Computed values

K$_{2}$TaSBr$_{5}$ (space group #107) by PET-OMat-S+D3(BJ) (machine-learned potential) -> volume 30 Å³ per atom
MgYPt$_{2}$ (space group #225) by HSE06 hybrid DFT -> calculated band gap 0.0 eV
HfTi2Pt4Sb4 (space group I-42m) by PET-MAD-S 1.6 (machine-learned potential) -> elastic constant C44 45.01 GPa, Poisson's ratio (Hill average) 0.354, longitudinal speed of sound in a polycrystal 3.779 km/s, transverse speed of sound in a polycrystal 1.798 km/s, elastic Debye temperature 214.1 K
Sn$_{2}$PbSi (space group #156), at 1.5 GPa by PET-MAD-S 1.6 (machine-learned potential) -> lowest optical phonon at the zone centre (negative if imaginary) 21.84 cm⁻¹
GeSe (space group R-3m), +2.4% shear strain between [1-100] and [11-20] by r2SCAN+rVV10 -> mean distance to the nearest neighbour 2.530 Å, shortest distance from Se to its first shell of neighbours 2.530 Å, longest distance from Se to its first shell of neighbours 2.567 Å
RbCO3 (space group R-3c), -3.6% biaxial strain in the (11-20) plane by DFT-LDA -> volume 17 Å³ per atom; vs observed: unstrained RbCO3 (P21/c): volume = 15.37 Å³/atom (diffraction)
ordered Cd$_{0.5}$Hg$_{0.25}$Zn$_{0.25}$S (space group #160), +3% uniaxial strain along [1-100], other dimensions held by Stillinger-Weber (force field) -> lowest optical phonon at the zone centre (negative if imaginary) 41.74 cm⁻¹
CuInSn (space group #216) by r2SCAN meta-GGA -> volume 21 Å³ per atom
Sr$_{2}$Ta$_{2}$O$_{7}$ (space group #12) by r2SCAN meta-GGA -> mean distance from the Sr site to its 6 nearest neighbours 2.488 Å
BaY$_{3}$Al$_{8}$ (space group #156) by HSE06 hybrid DFT -> calculated band gap 0.0 eV
RbHgScF6 (space group P312) by HSE06 hybrid DFT -> calculated smallest direct gap 5.413 eV
SnPtS$_{4}$ (space group #164), at 1 GPa by r2SCAN+D3(BJ) -> change in volume -3.050 %